Calculated properties

According to r2SCAN, orthorhombic EuTaWB6 in #44 has a calculated density of 9.92 g/cc, a formation energy ΔEcp relative to the most competing phases of 74 meV atom⁻¹, an E_coh per atom of 6.64 eV per atom and a Fermi-level density of states of 0.34 per eV per atom. At the r2SCAN+rVV10 level, tetragonal Ba(OH)F·2H2O in #129 shows a total magnetic moment per atom of 0.00 μ_B/atom. According to r2SCAN, monoclinic CaBe(CO3)F2 in #6 has a calculated density of 2.68 g/cc and an E_coh per atom of 5.83 eV per atom. At the r2SCAN level, orthorhombic KCu2Cl3 in #63 shows a V/N of 23.5 Å³/atom. According to r2SCAN, tetragonal BaTiN2 in #122 has an E_f of -1.47 eV per atom. According to r2SCAN+rVV10, hexagonal La3MoSb5 in #193 (without spin polarization) has a calculated density of 7.61 g/cc, an E_coh per atom of 4.55 eV per atom and a Fermi-level density of states of 1.257 per eV per atom. According to PET-OMat, UCr4C4 in I4/m (temperature: 1600) has an average coefficient of linear thermal expansion between 300 K and 1600 K from MD simulations using a universal machine-learning potential of 8.6 ppm/°C and a thermal expansion anisotropy (max − min over the cell axes) from 300 K to 1600 K in MD with a universal interatomic potential of 11.6 ppm/°C. In the lab, LuSF (R-3m) shows a volume of 18.72 Å³/atom (diffraction). According to r2SCAN+rVV10, hexagonal LuSF in #194 has a V/N of 18.4 Å³/atom. At the r2SCAN level, rhombohedral TlFe(SO4)2 in #148 shows an E_f of -1.50 eV per atom. At the G₀W₀@r2SCAN level, α-zirconium nitride bromide shows a calculated Eg,dir − Eg (G0W0, no excitonic effects) of 0.00 eV. According to r2SCAN+rVV10, monoclinic RbVP2S7 in #5 has an E_f of -0.77 eV per atom. According to r2SCAN, cubic Ni3US4 in #223 (without spin polarization) has a shear modulus of 59 GPa and a Young's modulus (Y) of 153 GPa. At the PBE level, TbP in Fm-3m shows a calculated density of 6.82 g/cc and a Fermi-level density of states of 0.10 per eV per atom. According to r2SCAN, LuNi in Pnma has a bulk modulus of 96 GPa. At the r2SCAN level, orthorhombic La2Y4NiAl2 in #71 shows a total magnetic moment per atom of 0.00 μ_B/atom. At the r2SCAN level, monoclinic H2SO4 (sulphuric acid) in #15 shows a calculated density of 2.09 g/cc and a formation energy ΔEcp relative to the most competing phases of -32 meV atom⁻¹. According to r2SCAN, tetragonal SrGd2TlN in #123 has a bulk modulus of 70 GPa. According to PBEsol, rhombohedral Fe4AlSi3 in #146 has a calculated density of 6.35 g/cc and a Fermi-level density of states of 0.89 per eV per atom. According to r2SCAN+rVV10, SrSiAsP in I212121 has a calculated density of 3.85 g/cc, a formation energy ΔEcp relative to the most competing phases of 29 meV atom⁻¹ and an E_coh per atom of 4.13 eV per atom. At the r2SCAN level, trigonal KPt2Zn2 in #164 shows a calculated density of 8.08 g/cc, a formation energy ΔEcp relative to the most competing phases of 405 meV atom⁻¹, an E_coh per atom of 3.13 eV per atom and a Fermi-level density of states of 0.34 per eV per atom. At the r2SCAN level, orthorhombic Fe2MnGa in #63 shows a total magnetic moment per atom of 2.10 μ_B/atom. At the r2SCAN+U level, monoclinic Cr3V2O10 in #12 shows a calculated density of 4.77 g/cc and a Fermi-level density of states of 0.082 per eV per atom. According to PBE, trigonal RbGdMnF6 in #147 has an E_f of -3.18 eV per atom. At the r2SCAN+U+rVV10 level, monoclinic CoNbI6 in #7 shows an E_f of -0.43 eV per atom. According to r2SCAN, rhombohedral BiAlO3 in #161 has a shear modulus of 72 GPa and a Young's modulus (Y) of 183 GPa. According to r2SCAN, orthorhombic K3Cu2O4 in #63 has a maximum local moment m_max of 0.58 Bohr magnetons, a saturation magnetisation μ_0M_s of 0.00 T and a ferromagnetic stabilization energy relative to the lowest competing magnetic order of -4 meV per magnetic atom. According to r2SCAN, Hf2Fe3Zn in P63/mmc has a total magnetic moment per atom of 0.00 μ_B/atom. In the lab, BaNiO2 (Cmcm) shows a volume of 15.66 Å³/atom (diffraction). At the r2SCAN+U level, orthorhombic BaNiO2 in #63 shows a V/N of 17.4 Å³/atom. According to r2SCAN+U, monoclinic NiMn2Cl6 in #12 has a calculated smallest direct gap of 2.35 eV. According to PBE, vacancy-ordered double perovskite cesium hexachloropalladate has a calculated density of 3.30 g/cc, a formation energy ΔEcp relative to the most competing phases of -104 meV atom⁻¹ and an E_coh per atom of 2.78 eV per atom. According to r2SCAN+U, triclinic Co2AsO3(AsO4) in #1 has an E_f of -1.20 eV per atom. According to PBE, rhombohedral SrY2Te4 in #166 has a total magnetic moment per atom of 0.00 μ_B/atom.